r2SCAN+U predicts that FeCrTeO₆ (space group P4₂nm) has a computed band gap of 1.67 eV.

HSE06 predicts that AgBr₂Cl (space group Cm) has a computed band gap of 1.78 eV.

r²SCAN predicts that ZnGa₂SiP₄ (space group I4̄2m) has a computed band gap of 1.73 eV.

HSE06 gives Na8As2Se (space group C2/m) a computed band gap of 0.81 eV.

r²SCAN predicts that Cu2MgSiSe4 (space group Pmn21) has a computed band gap of 1.34 eV.

HSE06 gives BaPtF₆ (barium hexafluoroplatinate) (space group R3̄) a computed band gap of 4.92 eV.

HSE06 predicts that Cu₂BeGeS₄ (space group I4̄2m) has a computed band gap of 1.53 eV.

HSE06 gives MgGe(BO₃)₂ (space group R3̄) a computed band gap of 6.60 eV.

r2SCAN+rVV10 gives ordered AlAs₀.₇₅P₀.₂₅ (space group P4̄3m) a computed band gap of 1.64 eV.

r²SCAN gives Li4MgGe (space group P-3m1) a computed band gap of 0.00 eV.

r²SCAN gives Ba2CuOsO6 (space group I4/m) a computed band gap of 0.00 eV.

HSE06 gives BaPt₂P₃ (space group P2₁/c) a computed band gap of 0.47 eV.

HSE06 predicts that chalcopyrite CuGaS2 (space group I-42d) has a computed band gap of 2.15 eV. As measured, it has a band gap of 2.47 eV (295 K, E0(A) transition).

r²SCAN predicts that LiCaCoF₆ (space group P3̄1c) has a computed band gap of 2.68 eV.

r²SCAN predicts that YHfN2 (space group R-3m) has a computed band gap of 0.00 eV.

HSEsol predicts that CaCu2Zn9 (space group I41/amd) has a computed band gap of 0.00 eV.

HSE06 predicts that K₂SrF₄ (space group I4̄2d) has a computed band gap of 8.85 eV.

r²SCAN gives Ti4Fe3Rh (space group P4/mmm) a computed band gap of 0.00 eV.

r2SCAN+rVV10 predicts that SrAu₂Se₂ (space group I4₁/amd) has a computed band gap of 1.69 eV.

r²SCAN predicts that LiAgF₂ (space group R3̄m) has a computed band gap of 2.20 eV.

HSE06 gives Ca₆Mg₇H₂₆ (space group C2/m) a computed band gap of 3.77 eV.

r²SCAN predicts that CuAl3As2Se2 (space group P-4m2) has a computed band gap of 1.40 eV.

GW (G0W0 from r2SCAN) gives Li₂CN₂ (lithium cyanamide) (space group I4/mmm) (start: r²SCAN) a computed band gap of 6.38 eV.

GW (G0W0 from r2SCAN) predicts that AcGaO₃ (space group R3̄c) has a computed band gap of 5.32 eV.

HSE06 predicts that RbGd2CuTe4 (space group Cmcm) has a computed band gap of 1.23 eV.

HSE06 predicts that InV2O6 (space group P-1) has a computed band gap of 2.03 eV.

HSE06 predicts that SrPo (strontium polonide) (space group Fm3̄m) has a computed band gap of 2.26 eV.

an optimally tuned hybrid with spin-orbit coupling predicts that CdZn4S5 (space group Imm2) has a computed band gap of 3.53 eV. In the lab, CdZn4S5 (alloy, F-43m) shows a band gap of 3.25 eV (film, 190 nm, optical absorption).

GW (G0W0 from r2SCAN) predicts that double perovskite barium indium niobate has a computed band gap of 5.47 eV.

HSE06 predicts that NaCaBN2 (space group I-4m2) has a computed band gap of 2.98 eV.

HSE06 predicts that BaGe₆N₈ (space group Imm2) has a computed band gap of 4.19 eV.

r²SCAN predicts that Heusler Pd₂HfAl has a computed band gap of 0.00 eV. In experiments on it, the band gap is 0 eV (L2_1, a metal, no gap).